compound; space group; system; method; remark; result; observed
Ga2 S1 Se1; Cm; -3% uniaxial deformation along [100]; PET-OMat-S+D3(BJ) (machine-learned potential); doubtful: it relaxed to a cell whose proportions differ from the given one's by over 8%; "energy relative to the unstrained cell 3.843 meV/atom; uniaxial stress, positive in tension -1.662 GPa"; -
Ag1 Cu1 Ni4; Amm2; -; DFT-PBEsol; -; lowest optical phonon at the zone centre (negative if imaginary) 116.6 cm⁻¹; -
Mn5Si2Al; I4/mmm; -; MACE-MPA-0 (machine-learned potential); -; "shear modulus (Hill average) 74.39 GPa; Young's modulus (Hill average) 190.1 GPa; elastic constant C11 268.1 GPa; elastic constant C12 42.95 GPa; elastic constant C13 114.5 GPa; elastic constant C33 203.3 GPa"; -
TiTa2S2Se4; P3m1; -; r2SCAN+D3(BJ); -; volume 21.8 Å³/atom; -
HgCdSeTe; R3m; on the lattice of HgMgSeTe; DFT-PBEsol; without LO-TO splitting; highest zone-center phonon 182 cm-1; -
Co1 La2 Ru3 Zn4; P-4m2; -; optB88-vdW; -; "density of states within about 0.2 eV of the Fermi level 1.146 states/eV per atom; largest spin moment on one atom 0.913 μB"; -
CH7N7O4; Pc; -; MACE-MPA-0+D3(BJ) (machine-learned potential); doubtful: it relaxed to a cell whose proportions differ from the given one's by over 8%; volume 9.6 Å³/atom; volume 9.59 Å³/atom (293 K, diffraction)
Ba2 Nb1 O6 Ti1; P4/mmm; -; SevenNet-l3i5 (machine-learned potential); -; bulk modulus 156 GPa; -
Co1 F6 Sn1; I4/m; spins antiparallel between neighbouring (101) planes; HISS; -; magnetic moment 0.00 μB/atom; -
Cd1 O5 Rh1 Sr2; Immm; -; SevenNet-0 (machine-learned potential); -; volume 14.7 Å³/atom; -
Al1 Mg1 Sc1 Te4; I-4; -; hybrid DFT (HSE06); -; computed band gap 2.16 eV; -
Cu2 O5 Sr2; Pbam; -1.2% uniaxial deformation along [100]; DFT-PBEsol; -; volume 12.0 Å³/atom; -